Calculated properties

compound  symmetry  observed  functional  volume [Å³/atom]
SrSn2As2  R-3m  volume = 27.27 Å³/atom (diffraction)  PBE  28.8
FeGe$_{2}$S$_{5}$  C222$_{1}$, no. 20  -  r2SCAN  22.4